Simulation summary

- FePd (R-3m), (11-20) surface, 8.1 Å film: r2SCAN theoretical electronic band gap 0.0 eV
- Cs2SnI6 (Fm-3m): HSE06@PBE theoretical electronic band gap 1.0 eV
- rhombohedral CdGeO3(11-20) (R-3c, rhombohedral), d_slab = 10.6 Å: HSE06@PBE (remark: doubtful: the cells may differ in a second way, such as a distortion that only some of them made, so their differences needn't come from the stated change) theoretical electronic band gap 2.6 eV
- orthorhombic Ca2PbO4(010) (Pbam, orthorhombic), d_slab = 9.9 Å: PBE theoretical electronic band gap 1.6 eV [measured: bulk Ca2PbO4 (orthorhombic, Pbam): band gap = 2.94 eV (powder)]